BeZn<sub>2</sub>SeTe<sub>2</sub> (space group P6<sub>3</sub>mc, #186) by HSE => ΔE<sub>f</sub> -0.64 eV per atom
NaBaNb<sub>2</sub>O<sub>6</sub> (space group P4/mmm, #123) by HSE => calculated E<sub>gap</sub> 0.00 eV
Cu<sub>3</sub>AuInSn (space group P3m1, #156) by GGA-PBEsol => ΔE<sub>f</sub> 0.04 eV per atom
Sr<sub>2</sub>Ru<sub>4</sub>Si<sub>2</sub>AsP (space group Amm2, #38) by GGA-PBEsol => DOS within ~0.2 eV of E<sub>F</sub> 0.469 states/eV per atom
Ruddlesden-Popper Ba2ZrO4 (space group I4/mmm) by GGA-PBEsol => mean atomic volume 16.6 A^3/atom; vs experimental value: volume = 17.16 Å³/atom (diffraction)
LaIr (space group P63/mmc) by HSEsol => mean atomic volume 24.3 A^3/atom
KTlBa<sub>2</sub>Br<sub>6</sub> (space group R3, #146) by r2SCAN-L => mean atomic volume 42.2 A^3/atom
Ta<sub>2</sub>Co (space group I4/mcm, #140) by HSE03 => frequency of the lowest Γ-point optical mode (negative values denote imaginary frequencies) 78.47 cm-1
RbTlPdF<sub>3</sub>Br (space group Pm, #6) by r²SCAN => ΔE<sub>f</sub> -1.83 eV per atom
TiMoS2Te2 (space group P3m1) by HISS => calculated E<sub>g</sub>^dir 1.378 eV
Na<sub>3</sub>Ag<sub>2</sub>AuF<sub>6</sub> (space group C2/m, #12), ε<sub>biax</sub> = -0.8% in the (001) plane by r2SCANh => calculated E<sub>g</sub>^dir 3.184 eV
W2Mo3C5 (space group P-6m2) by GGA-PBEsol => frequency of the lowest Γ-point optical mode (negative values denote imaginary frequencies) 103.5 cm-1, ρ<sub>ph</sub>(300 K) in the ab plane 8.223 micro-ohm cm, phonon contribution to the c-axis resistivity at 300 K 11.23 micro-ohm cm, total EPC strength λ 0.170, mean free path of electrons at 300 K 23.38 nm